First-principles data

With r2SCAN+rVV10, we obtain for InGaP<sub>2</sub> (space group #156) a computed widest gap near the Fermi level of 1.222 eV and a computed gap between filled and empty levels of 1.222 eV. Measurements on InGaP2 (alloy, F-43m) find a band gap of 1.9 eV (295 K).
With DFT (LDA), we obtain for a free-standing 2D crystal of 2H-MoTe<sub>2</sub> (4-layer-thick film) an electron affinity of 4.25 eV. Experimentally, MoTe2 (P63/mmc) has an electron affinity of 4.14 eV (film, 5.6 nm, UPS valence edge combined with the Tauc gap).
Calculations on a neutral Ca vacancy in CaAgAs (space group P31m) (27-atom cell, from the pure elements) with DFT (PBEsol) (remark: doubtful: it includes the strain energy of another functional's geometry) yield a defect formation energy of 3.84 eV.
With DFT (LDA), we obtain for vanadium incorporated on the Hf sublattice in a sheet of HfNCl (1 of 8 replaced) a net spin moment of the cell of 1 μB and a largest spin moment on one atom of 0.908 μB.
With DFT (PBEsol), we obtain for the (100) surface of In2Al3P5 (space group Imm2) (6.0 Å film) a mean distance to the nearest neighbour of 2.380 Å, a distance between the film's outermost nuclei of 4.617 Å and a shortest distance between two atoms of 2.322 Å.
Calculations on the (100) surface of ZnO (space group P42/mnm) (5.5 Å film) with DFT (PBE) yield an ionization energy of 5.36 eV. As measured, ZnO (P63mc) has an ionisation energy of 7.3 eV (n-type, photoelectric emission).
Calculations on neutral Cd on the Zn site (site 1 of 2) in MgCd<sub>2</sub>Zn<sub>2</sub>S<sub>5</sub> (space group #8) (30 atoms per supercell) with DFT (PBEsol) yield a computed widest gap near the Fermi level of 1.537 eV and a computed gap between filled and empty levels of 1.537 eV.
With PW91, we obtain for a (11-20)-oriented Al<sub>2</sub>PAs surface (space group #160) (9.9 Å slab) an ionization energy of 5.40 eV.
With PET-OMAD-S (machine-learned potential), we obtain for face-centered cubic Au a bulk modulus of 161 GPa. Measurements on Au (Fm-3m) find a bulk modulus of 171 GPa (fcc, 298 K, from elastic constants).
With PW91, we obtain for a neutral missing Hf atom in HfNbCrN<sub>3</sub> (space group #156) (24-atom cell, μ<sub>i</sub> = μ<sub>i</sub>(pure element)) (remark: doubtful: it includes the strain energy of another functional's geometry) a defect formation energy of 1.20 eV.
Calculations on P substituting for N (site 5 of 6) in InGaN2 (space group P3m1) (1 in 18) with DFT (PBEsol) yield a computed gap between filled and empty levels of 0.000 eV.
Calculations on Al<sub>5</sub>InAs<sub>2</sub>P<sub>4</sub> (space group #1) with DFT (PBEsol) yield a volume of 22.0 Å³/atom.
Calculations on S substituting for Se (3-fold site) in Ir3Te4Se4 (space group P-1) (1 in 12) with SevenNet-0 (machine-learned potential) yield a substitution energy of 0.14 eV.
Calculations on Ba<sub>3</sub>Zn<sub>2</sub>As<sub>4</sub> (space group #12) with DFT (PBE) yield a computed band gap of 0.00 eV.
With DFT (LDA), we obtain for a (11-20)-oriented AlBAsSb surface (space group #160) (5.8 Å slab) an ionization energy of 4.28 eV.
Calculations on a (001)-cut slab of LiI (approximately 15 Å thick, with Ag on the outermost Li sites) with r2SCAN+rVV10 yield an electron affinity of 3.86 eV.
With DFT (r2SCAN), we obtain for a neutral missing O atom (next to 2 Al and 1 Ge) in Ga<sub>2</sub>Al<sub>2</sub>GeO<sub>8</sub> (space group #12) (26-atom cell, μ<sub>i</sub> = μ<sub>i</sub>(pure element)) a defect formation energy of 5.78 eV.
Calculations on Sn<sub>5</sub>ZnO<sub>6</sub> (space group #6) with PBE+D3(BJ) yield a static permittivity of 17.5.
Calculations on the (11-20) surface of Ru3Cu (space group P-6m2) (4.1 Å film) with DFT (PBE) yield a density of states within about 0.2 eV of the Fermi level of 1.525 states/eV per atom.
Calculations on a (110)-oriented B1 SrS surface (6.4 Å slab) with PET-OMAD-S+D3(BJ) (machine-learned potential) yield a surface energy of 1.21 J/m2.
Calculations on vanadium incorporated on the W sublattice in ZnWO<sub>4</sub> (space group #216) (V doping level: 12.5%) with PBE+U yield a computed widest gap near the Fermi level of 4.125 eV and a computed gap between filled and empty levels of 0.000 eV.
With MACE-MPA-0 (machine-learned potential), we obtain for SnSi2GeO8 (space group P-1) a transverse speed of sound in a polycrystal of 5.158 km/s and an elastic Debye temperature of 804.3 K.
Calculations on LaFe2AsN (space group Cmcm) with DFT (PBEsol) yield a density of states within about 0.2 eV of the Fermi level of 0.598 states/eV per atom.
Calculations on Li incorporated on the Zn sublattice in ScZnAlO<sub>4</sub> (space group #160) (ε<sub>biaxial</sub> = -3%, strain plane (0001) in the ordered-cell basis, doping level 1/4) with DFT (PBEsol) yield a substitution energy of 0.66 eV.
With optB88-vdW, we obtain for a (11-20)-oriented Mg<sub>2</sub>Zn<sub>2</sub>S<sub>3</sub>Se surface (space group #156) (3.9 Å slab) an electron affinity of 3.01 eV.
Calculations on Ge substituting for Al in Mg2GaAl3O8 (space group R-3m) (1 in 6) with r2SCAN+rVV10 yield a substitution energy of 6.48 eV.
Calculations on NbSe4 (space group P4/mcc) with DFT (PBE) yield a volume of 23.2 Å³/atom.
With HSE06@PBE, we obtain for Mg2Zn3O5 (space group R3m) a computed widest gap near the Fermi level of 2.907 eV and a computed gap between filled and empty levels of 2.907 eV. Experiment gives Zn0.6Mg0.4O (alloy, wurtzite, P63mc) an optical gap of 4.35 eV (film, 298 K, direct-gap plot, excitonic edge, barrier layer, optical transmittance).
With DFT (PBEsol), we obtain for a (001)-cut slab of NbC (with a thickness of about 11 Å) a work function of 3.80 eV.
With DFT (PBEsol), we obtain for Si incorporated on the Ga sublattice (site 1 of 3) in Ga<sub>3</sub>Al<sub>2</sub>As<sub>5</sub> (space group #8) (1 of 9 replaced) (remark: doubtful: it relaxed to a cell whose proportions differ from the given one's by over 8%) a substitution energy of 1.25 eV.
Calculations on neutral N on the C site in Nb<sub>3</sub>CN<sub>2</sub> (space group #187) (24 atoms per supercell) with DFT (LDA) yield a density of states within about 0.4 eV of the Fermi level of 0.374 states/eV per atom.
Calculations on B2 WMo with DFT (PBEsol) yield a computed band gap of 0.00 eV.